First-principles data

According to LDA, LaAlPb (I41md) (on the lattice of LaAlGe) has a theoretical energy gap of 0.00 eV.
At the GW (G₀W₀@PBE) level, Tl2TeCl6 (Fm-3m, #225) (under uniaxial strain of +2% in the [001] direction, other dimensions fixed) shows a theoretical energy gap of 3.35 eV.
At the HSE06 level, MgGeZnO3 (P3m1, #156) (in the MgCdZnO3 lattice) shows a theoretical energy gap of 2.03 eV.
According to PBEsol, In3Al2NAs4 (R3m, #160) has a theoretical energy gap of 0.00 eV.
At the mBJ level, TiSiC2 (P63mc) (+3% biaxial strain in the (0001) plane) shows a theoretical energy gap of 1.85 eV.
According to GLLB-SC, AlBN2 (P-6m2, #187) (P = 2 GPa) has a theoretical energy gap of 4.89 eV.
According to mBJ, Hf3SnO8 (P2/m, #10) (P = 3 GPa) has a theoretical energy gap of 4.74 eV.
According to GW (G₀W₀@PBEsol), YTaO4 (I-4m2) has a theoretical energy gap of 4.18 eV. When YTaO4 (phase not stated) is measured, the optical gap is 5.0 eV (luminescence excitation spectrum).
According to PBE, ordered In0.5Ga0.5Te (I222, #23) has a theoretical energy gap of 0.00 eV.
At the GW (G₀W₀@PBE) level, wurtzite LiI (+1.2% (0001) biaxial strain) shows a theoretical energy gap of 6.35 eV. In the lab, LiI (P63mc) shows an optical gap of 6.12 eV (film, exciton spectrum).
At the HSE06@PBE level, SnSiO4 (C2221) shows a theoretical energy gap of 4.73 eV.
According to PBE, Mo2Ir (Fm-3m, #225) has a theoretical energy gap of 0.00 eV.